Computed values

SevenNet-l3i5 (machine-learned potential) gives TaW2Mo (No. 12) a shear modulus (Hill average) of 73.63 GPa, a Young's modulus (Hill average) of 203.0 GPa, a Poisson's ratio (Hill average) of 0.379, a longitudinal speed of sound in a polycrystal of 4.816 km/s, a transverse speed of sound in a polycrystal of 2.128 km/s and an elastic Debye temperature of 281.1 K.

LDA gives InScO3 (No. 194) a shear modulus (Hill average) of 64.66 GPa, a Young's modulus (Hill average) of 173.3 GPa, an elastic constant C11 of 287.0 GPa, an elastic constant C12 of 188.1 GPa and an elastic constant C13 of 103.5 GPa.

MACE-MPA-0 (machine-learned potential) predicts that RbAuS (No. 187) has a shear modulus (Hill average) of 13.62 GPa, a Young's modulus (Hill average) of 36.15 GPa, an elastic constant C11 of 74.39 GPa, an elastic constant C12 of 49.42 GPa, an elastic constant C13 of 16.58 GPa and an elastic constant C33 of 36.88 GPa.

GGA-PBEsol gives Pb4Cd2Se5Te (P-3m1) a shear modulus (Hill average) of 26.21 GPa, a Young's modulus (Hill average) of 68.17 GPa, an elastic constant C11 of 88.94 GPa, an elastic constant C12 of 37.98 GPa and an elastic constant C13 of 44.02 GPa.

Experiment gives ZnSe (F-43m) a shear modulus of 29.1 GPa, a Young's modulus of 67.2 GPa (polycrystal, 298 K, chemical vapour deposited), a Poisson's ratio of 0.28 (sphalerite, CVD material) and a longitudinal speed of sound of 4.37 km/s. GGA-PBEsol gives zinc-blende ZnSe (F-43m) a shear modulus (Hill average) of 28.71 GPa, a Young's modulus (Hill average) of 75.19 GPa, an energy relative to the wurtzite structure of -4.60 meV/atom, a Poisson's ratio (Hill average) of 0.309 and a longitudinal speed of sound in a polycrystal of 4.401 km/s.

GFN1-xTB (tight binding) gives Cu2HgBr2I2 (No. 1) a shear modulus (Hill average) of 9.70 GPa, a Young's modulus (Hill average) of 25.06 GPa, a Poisson's ratio (Hill average) of 0.291, a longitudinal speed of sound in a polycrystal of 2.429 km/s and a transverse speed of sound in a polycrystal of 1.318 km/s.

GGA-PBEsol gives HgSO4 (No. 31) a shear modulus (Hill average) of 20.01 GPa, a Young's modulus (Hill average) of 54.58 GPa, a Poisson's ratio (Hill average) of 0.364, a longitudinal speed of sound in a polycrystal of 3.821 km/s and a transverse speed of sound in a polycrystal of 1.768 km/s.

PET-MAD-S 1.6 (machine-learned potential) predicts that Al3B2As5 (No. 44) has a shear modulus (Hill average) of 61.52 GPa, a Young's modulus (Hill average) of 148.7 GPa, a Poisson's ratio (Hill average) of 0.209, a Vickers hardness (empirical estimate) of 9.290 GPa, a longitudinal speed of sound in a polycrystal of 6.323 km/s and a transverse speed of sound in a polycrystal of 3.836 km/s.

PET-OMAD-S+D3(BJ) (machine-learned potential) predicts that SrAg2Se2 (I4/mmm) has a shear modulus (Hill average) of 26.70 GPa, a Young's modulus (Hill average) of 69.58 GPa, an elastic constant C11 of 92.28 GPa, an elastic constant C12 of 46.26 GPa, an elastic constant C13 of 37.82 GPa and an elastic constant C33 of 102.3 GPa.

PET-OMAD-S (machine-learned potential) gives Cd3Sn3Bi2AsSb3 (Cm) a shear modulus (Hill average) of 11.09 GPa, a Young's modulus (Hill average) of 30.35 GPa, a highest zone-centre vibration of the computed cell of 219.5 cm⁻¹, an energy of mixing from CdSnAsSb and CdSnBiSb in the R3m structure of -4.881 meV/atom, a Poisson's ratio (Hill average) of 0.368 and a longitudinal speed of sound in a polycrystal of 2.897 km/s.

LDA predicts that Fr2KLuI6 (No. 225) has a shear modulus (Hill average) of 5.38 GPa, a Young's modulus (Hill average) of 14.55 GPa, an elastic constant C11 of 40.18 GPa, an elastic constant C12 of 4.69 GPa and an elastic constant C44 of 1.69 GPa.

MACE-MPA-0+D3(BJ) (machine-learned potential) gives CsLiSeO4 (No. 216) a shear modulus (Hill average) of 13.57 GPa, a Young's modulus (Hill average) of 35.58 GPa, an elastic constant C11 of 40.73 GPa, an elastic constant C12 of 26.74 GPa, an elastic constant C44 of 21.10 GPa and a Poisson's ratio (Hill average) of 0.311.

MACE-MPA-0 (machine-learned potential) predicts that TiSi3C4 (No. 8) has a shear modulus (Hill average) of 87.98 GPa, a Young's modulus (Hill average) of 227.7 GPa, a Poisson's ratio (Hill average) of 0.294, a longitudinal speed of sound in a polycrystal of 9.538 km/s, a transverse speed of sound in a polycrystal of 5.151 km/s and an elastic Debye temperature of 763.3 K.

GGA-PBEsol gives Hg3In3AsP2Se3 (Cm) a shear modulus (Hill average) of 21.45 GPa, a Young's modulus (Hill average) of 57.16 GPa, a highest zone-centre vibration of the computed cell of 322.5 cm⁻¹, an energy of mixing from HgInAsSe and HgInPSe in the R3m structure of 0.148 meV/atom, a Poisson's ratio (Hill average) of 0.332 and a longitudinal speed of sound in a polycrystal of 3.579 km/s.

PET-MAD-S 1.6 (machine-learned potential) gives Zr4V4SnGe3 (No. 107) a shear modulus (Hill average) of 46.38 GPa, a Young's modulus (Hill average) of 124.5 GPa, a highest zone-centre vibration of the computed cell of 289.3 cm⁻¹, an energy of mixing from ZrVSn and ZrVGe in the P4/nmm structure of 20.26 meV/atom, a Poisson's ratio (Hill average) of 0.342 and a longitudinal speed of sound in a polycrystal of 5.227 km/s.

GGA-PBEsol predicts that Mg3Zn3S2Se4 (Cm) has a shear modulus (Hill average) of 21.04 GPa, a Young's modulus (Hill average) of 56.38 GPa, a highest zone-centre vibration of the computed cell of 357.4 cm⁻¹, a Poisson's ratio (Hill average) of 0.340, a longitudinal speed of sound in a polycrystal of 4.717 km/s and a transverse speed of sound in a polycrystal of 2.322 km/s.